Compound  Symmetry  Theory  Result  measured
Pd9Mn2Mo  P4/mmm  DFT-r2SCAN  largest sphere-integrated spin magnetic moment 4.22 Bohr magnetons  -
PuGd6O12  R-3  r2SCAN+U  largest sphere-integrated spin magnetic moment 6.84 Bohr magnetons  -
TcMnBaO6  P312  r2SCAN+U  largest sphere-integrated spin magnetic moment 2.64 Bohr magnetons  -
FeSrF5  P21/c  r2SCAN+U  largest sphere-integrated spin magnetic moment 4.06 Bohr magnetons; energy of the lowest competing magnetic order relative to the lowest altermagnetic order -14 meV per magnetic atom  -
MnGeOTe  P21/m  DFT-r2SCAN  largest sphere-integrated spin magnetic moment 4.24 Bohr magnetons  -
OsKH2Br8  P-1  r2SCAN+rVV10  largest sphere-integrated spin magnetic moment 1.66 Bohr magnetons  -
CoCa2Si2  C2/m  DFT-r2SCAN  largest sphere-integrated spin magnetic moment 0.92 Bohr magnetons  -
Ca3MgFe2(CO3)6  P-1  r2SCAN+U  largest sphere-integrated spin magnetic moment 3.49 Bohr magnetons  -
cubic double perovskite WMnSr2O6  -  r2SCAN+U  largest sphere-integrated spin magnetic moment 4.15 Bohr magnetons  WMnSr2O6 (P21/c): ordered moment 4.54 μB (for Mn, 2.4 K, neutron powder diffraction)
CaV2(HPO4)(PO4)2  P21/c  r2SCAN+U  largest sphere-integrated spin magnetic moment 1.56 Bohr magnetons; energy of the lowest competing magnetic order relative to the lowest altermagnetic order -0.5 meV per magnetic atom  -
Ga3Ni12As  P4/mmm  DFT-r2SCAN  largest sphere-integrated spin magnetic moment 0.38 Bohr magnetons  -
MnTiSe3  C2/m  DFT-r2SCAN  largest sphere-integrated spin magnetic moment 4.28 Bohr magnetons  -
Al2Ni3Mn  P-3m1  DFT-r2SCAN  largest sphere-integrated spin magnetic moment 3.61 Bohr magnetons  -
TiSb3P6O24  R3  r2SCAN+U  largest sphere-integrated spin magnetic moment 0.19 Bohr magnetons  -
Fe2YO4  C2/m  r2SCAN+U  largest sphere-integrated spin magnetic moment 3.62 Bohr magnetons  -
Bi3Fe2La7  Cmmm  r2SCAN+rVV10  largest sphere-integrated spin magnetic moment 0.16 Bohr magnetons  -